At the r2SCAN+rVV10 level, orthorhombic Ba2SiO4 (Pnma) shows a formation enthalpy of -3.33 eV per atom. When it is measured, the formation enthalpy is -3.4012 eV/atom (298 K).

According to LAK, monoclinic Pr2Te4O11 (C2/c) (remark: 4f levels left out) has a theoretical VBM–CBM gap of 3.96 eV.

At the r2SCAN+D4 level, hexagonal TaMn2 (P63/mmc) shows a mean atomic volume of 14.1 Å³ per atom. As measured, it has a volume of 13.26 Å³/atom (diffraction).

At the GGA-PBEsol level, L12 TaRh3 (Pm-3m) shows a formation enthalpy of -0.62 eV per atom.

According to LDA, cubic PbF2 (Fm-3m) has a mean atomic volume of 16.4 Å³ per atom. Measurements on it find a volume of 18.02 Å³/atom (diffraction).

According to revTPSS, orthorhombic FeSi2 has a formation enthalpy of -0.53 eV per atom. In the lab, it shows a formation enthalpy of -81.6 kJ/mol, or -0.282 eV/atom (298 K).

According to r2SCAN+D3, CuSO4 (Pnma) has a m_spin(Cu) of 0.71 μ_B. In the lab, CuSO4 (Pnma) shows an ordered moment of 0.8 μB (CuSO4 type, for Cu, neutron diffraction).

According to HSE, hexagonal La2O3 (P-3m1) has a B0 of 123 GPa. When it is measured, the bulk modulus is 102 GPa (powder, high-pressure X-ray diffraction).

According to optB88-vdW, perovskite KNiF3 (Pm-3m) has an a of 4.020 Å. Measurements on it find a = 4.012 Å (perovskite, cubic or pseudocubic cell).

At the RPA level, tetragonal CoGa3 (P42/mnm) (structure from r2SCAN relaxation) (remark: from ferromagnetic hcp Co) shows a formation enthalpy of -0.25 eV per atom. When CoGa3 (P42/mnm) is measured, the formation enthalpy is -118 kJ/mol, or -0.305 eV per atom (give or take 0.023, by high-temperature direct synthesis calorimetry).

At the RPBE level, α-Co (P63/mmc) shows a B0 of 195 GPa. Measurements on it find a bulk modulus of 186 GPa (hcp).

According to PBE+D3, cubic Ni2TiAl (Fm-3m) has a formation enthalpy of -0.65 eV per atom.

According to PET-MAD (a learned potential that was trained on r2SCAN), at its own relaxed structure and not DFT's, Sc5Si3 (P63/mcm) has a mean atomic volume of 19.6 Å³ per atom.

According to revTPSS, delafossite AgInO2 (R-3m) has a formation enthalpy of -1.02 eV per atom.

According to PBE0, tetragonal Heusler Rh2FeSn has a mean atomic volume of 14.9 Å³ per atom.

At the B3LYP level, monoclinic CrP4 (C2/c) shows an a of 5.262 Å, a length of lattice vector b of 11.062 Å, a cell length c of 6.167 Å and a unit-cell angle β of 112.16 degrees. Experiment gives CrP4 (C2/c) a = 5.192, b = 10.761, c = 5.77 Å (powder X-ray diffraction, on the paper's own axes).

At the GGA-PBEsol level, orthorhombic BaHgSe2 (Pmc21) shows a mean atomic volume of 30.2 Å³ per atom. As measured, BaHgSe2 (Pmc21) has a volume of 30.76 Å³/atom (153 K, diffraction).

According to optB88-vdW, tetragonal K2ZnSn2Se6 (P4/ncc) has a mean atomic volume of 30.2 Å³ per atom. In experiments on it, the volume is 29.55 Å³/atom (293 K, diffraction).

According to HSE, rock salt RbH (Fm-3m) has a mean atomic volume of 27.1 Å³ per atom. Experimentally, RbH (Fm-3m) has a volume of 27.50 Å³/atom (diffraction).

According to r²SCAN, cubic Cs2TlAgBr6 (Fm-3m) has a cohesive energy E_coh of 2.65 eV per atom.

According to SCAN, tetragonal Sm2Ti2O5S2 (I4/mmm) (remark: 4f levels left out) has a theoretical direct gap Eg^dir of 1.17 eV. Experiment gives Sm2Ti2O5S2 (I4/mmm) a band gap of 2.13 eV.

At the r2SCANh level, Cr (Im-3m) shows a Debye temperature θD of 584 K. As measured, it has a Debye temperature of 630 K (calorimetric, low-temperature limit).

According to optB88-vdW, Heusler Fe2VSn has a mean atomic volume of 13.5 Å³ per atom. As measured, Fe2VSn (Fm-3m) has a volume of 13.23 Å³/atom (diffraction).

According to vdW-DF3-opt2, monoclinic Ba2V4Te3O18 (C2/c) has a formation enthalpy of -2.26 eV per atom.